According to PBEsol, Au2In2SnSb (Pmm2) has a density of states within about 0.4 eV of the Fermi energy of 0.403 states/eV per atom.
At the PBEsol level, a neutral arsenic vacancy in tetragonal In3AsSb2 (I-4m2, no. 119) (30-atom cell) (remark: doubtful) shows a total spin moment ms of the cell of 0.347 Bohr magnetons and a maximum local spin moment of 0.018 Bohr magnetons.
At the r2SCAN level, substitutional zinc on the gold site in beta-Ti3Au (1 in 8) shows an energy of substitution of 1.05 eV.
At the PBEsol level, a neutral Cl-on-Ca antisite in CaCH2O3Cl (C2/m) (32-atom cell) (remark: doubtful) shows a total spin moment ms of the cell of 0.333 Bohr magnetons and a maximum local spin moment of 0.088 Bohr magnetons.
According to r2SCAN+D3(BJ)-ATM, orthorhombic CsCuCl2Br (Cmcm, no. 63) has a net magnetic moment μ of 0.20 Bohr magnetons per atom.
According to LDA, a 2D form of rhombohedral InGaSe2 (R3m, no. 160) (1 layer) has a cleavage energy of 0.17 J/m2.
According to revPBE+D3, AlGa3O6 (Cm) has a theoretical band gap Eg of 2.47 eV. As measured, Al0.5Ga1.5O3 (alloy, monoclinic beta, C2/m) has a band gap of 5.15 eV (film, XPS energy loss onset).
At the LDA level, the (11-20) surface of rhombohedral Cd2Zn3S3Se2 (R3m, no. 160) (7.9 Å film) shows a ⟨dNN⟩ of 2.321 Å, a vertical distance between the film's topmost and bottommost nuclei of 6.981 Å and a shortest interatomic distance of 2.219 Å.
According to PBE, the (100) surface of orthorhombic Si2CN4 (Aea2, no. 41) (11.0 Å film) has an ionization potential (IP) of 6.39 eV.
According to PBEsol, the (001) surface of B20 MnSi (P213) (4.5 Å film) (remark: doubtful: it includes the strain energy of another functional's geometry) has a surface energy σ of 2.39 J/m2.
According to r2SCAN, substitutional antimony on the silicon site (site 1 of 3) in monoclinic TaSi3C2Ge2 (Cm, no. 8) (1 in 9) has a density of states within about 0.4 eV of the Fermi energy of 0.185 states/eV per atom.
At the PET-OMAD-S (machine-learned potential) level, In4B2As3P3 (P1) shows a bulk elastic modulus of 76 GPa.